Simulation summary

- manganese telluride [No. 36], ε_biax = +2.4% in the (100) plane, all other strains zero: LDA calculated band gap 1.29 eV; vs observed: unstrained MnTe (P63/mmc): band gap = 1.27 eV
- VRuO4 [No. 65], fixed TaRuO4 cell: HSE calculated band gap 0.00 eV
- In5GaP5Bi [Pmm2]: TASK calculated band gap 0.19 eV
- CdSn4Se4Te [No. 44], fixed CdZn4Se4Te cell: HSE calculated band gap 0.00 eV
- ordered Si1.5Ge0.5C [No. 8]: optB88-vdW calculated band gap 0.00 eV
- Cs3KAu2AsP [No. 6], +2% biaxial strain parallel to (001): DD-r²SCANH calculated band gap 1.86 eV
- SrFe2O6 [No. 162], fixed SrRu2O6 cell: PBEsol0 calculated band gap 2.29 eV
- lithium aluminum disulfide [No. 122]: HSE calculated band gap 4.59 eV
- InGaAl2P4 [No. 38]: HSE calculated band gap 2.14 eV
- CaBi2HfO6 [No. 146]: MN15 calculated band gap 5.93 eV
- Sc2AlN3 [Immm], at 4 GPa: BEEF-vdW calculated band gap 0.58 eV
- In2PAs [P3m1]: HISS+SOC calculated band gap 1.04 eV